Computed values

r²SCAN+rVV10 run on Ag₈Cd₄Ge₃IrTe₁₂Se₄ (Cm) finished: total magnetic moment per atom = 0.00 μB/atom
G0W0@r²SCAN, with the vacuum from r²SCAN run on MgGa₂SiN₄(110) surface (I-42m) (remark: from the mean of two faces 0.9 eV apart) finished: E_vac − E_CBM (G0W0, most stable face) = 2.62 eV, ionisation energy of the most stable surface (G₀W₀) = 7.24 eV
rev-vdW-DF2 run on DyHCl₂ (P6₃/mmc) finished: D_calc = 5.03 g/cm^3, ΔE vs. competing phases = -39 meV/atom
r2SCAN meta-GGA run on CuGa₁₄AlO₂₄ (P1) finished: modulus of rigidity (G) = 81 GPa, Young modulus = 213 GPa
r²SCAN+rVV10 run on In₇Te₁₀ (R32) finished: volume = 36.3 Å3/atom; vs expt.: volume 35.52 Å³/atom (diffraction)
r²SCAN+rVV10 run on ZnIn₂SnP₄ (I-4) finished: total magnetic moment per atom = 0.00 μB/atom
vdW-DF3-opt2 run on NaSn₂P₂ (R-3m) (remark: with most of the surface rearranged) finished: elongation of the equilibrium morphology = 1, flatness of the minimum-surface-energy crystal shape = 1.04, relative area of the most exposed facet family in the Wulff construction = 27 %, area-weighted mean surface energy from the Wulff construction = 0.64 J m-2, formation energy of a 5 nm nanoparticle = -0.130 eV/atom, ECS sphericity = 0.96
r²SCAN+rVV10 run on La₄Sb₂Te (I-42d) finished: calculated band gap = 0.00 eV
r2SCAN meta-GGA run on Zr₂Be₂Pb (Cmmm) finished: total magnetic moment per atom = 0.00 μB/atom
HSE06 hybrid DFT run on arsenopyrite-type RhSb₂ finished: calculated band gap = 0.12 eV
r²SCAN+rVV10 run on Sc₃BiO (Pm-3m) (remark: the magnetic order is undecided) finished: total magnetic moment per atom = 0.41 μB/atom
r2SCAN meta-GGA run on MAX-phase Zr₂InN, Fᵢ defect finished: single-atom fluorine binding energy in the host = 2.67 eV, ΔV_rel(F_i) = 8.4 Å³, net cell magnetic moment change ΔM for one added F atom = 0.00 μB
r²SCAN+rVV10 run on C₃AsN₃F₈(110) surface (C2/c) finished: E_surf = 0.11 J m-2
DFT-LDA run on Ni₂SnSe₃(10-12) surface (P-3m1), NSP calculation finished: E_surf = 0.56 J m-2
r2SCAN meta-GGA run on Nb₃AlC₂ (P6₃/mmc), Niᵢ defect finished: single-atom nickel binding energy in the host = 0.10 eV, ΔV_rel(Ni_i) = 6.1 Å³, net cell magnetic moment change ΔM for one added Ni atom = 0.00 μB
r2SCAN meta-GGA run on Na₆CuGe₂ (R-3m) finished: total magnetic moment per atom = 0.00 μB/atom
HSE06 hybrid DFT run on CuBeGaSe₃ (Cm) finished: calculated band gap = 1.79 eV
r2SCAN meta-GGA run on Li8TaNb7O24 (R3) finished: ΔHf = -2.81 eV/atom
r²SCAN+rVV10 run on ScTi2Co3 (P4/mmm) finished: elongation of the equilibrium morphology = 1, flatness of the minimum-surface-energy crystal shape = 1.018, relative area of the most exposed facet family in the Wulff construction = 36 %, area-weighted mean surface energy from the Wulff construction = 2.52 J m-2, formation energy of a 5 nm nanoparticle = -0.118 eV/atom, ECS sphericity = 0.96
r2SCAN meta-GGA run on Sc2Co21B6 (Fm-3m) finished: formation energy of the most stable exchange antisite pair = 0.14 eV
r2SCAN meta-GGA run on FeGe₅₃ (F-43m) finished: ΔHf = 0.04 eV/atom
r2SCAN meta-GGA run on Ca₄N₂S (Pnma) finished: total magnetic moment per atom = 0.00 μB/atom
HSE06 hybrid DFT run on FeSn₁₆(BF₄)₇F₂₈ (Cm) finished: calculated band gap with SOC = 2.98 eV
r²SCAN, against HSE06's band edges run on Mg2Ge2As3P (C2), interstitial Ag finished: depth of the donor charge transition level from the CBM = 0.26 eV, acceptor level position above Ev = 1.63 eV, ionization energy of the deepest defect level, measured from the nearer band edge = 0.26 eV
r2SCAN meta-GGA run on bixbyite-type Fe₂O₃ finished: modulus of rigidity (G) = 77 GPa, Young modulus = 204 GPa; vs expt.: Fe2O3 (R-3c): Young's modulus 228 GPa (298 K); Fe2O3 (hematite, R-3c): shear modulus 91 GPa (298 K, isotropic average)
r2SCAN meta-GGA run on LiNbTeO₆ (R3) finished: total magnetic moment per atom = 0.00 μB/atom
r²SCAN+U run on LiMnB₂O₅ (P2₁/c) finished: D_calc = 3.11 g/cm^3, ΔE vs. competing phases = 34 meV/atom
r2SCAN meta-GGA run on Sc₄Rh₇Ge₆(110) surface (Im-3m) finished: E_surf = 1.84 J m-2
evGW0 from r²SCAN run on LaAsTe (Pnma) finished: evGW0 direct band gap = 0.60 eV
HSE06 hybrid DFT run on Y₂Se₃ (Ia-3) finished: calculated band gap = 2.66 eV
r²SCAN+rVV10 run on Mg(ClO4)2 (P21/c) finished: modulus of rigidity (G) = 24 GPa, Young modulus = 60 GPa
r²SCAN+rVV10 run on ε-In₂S₃ finished: modulus of rigidity (G) = 28 GPa, Young modulus = 76 GPa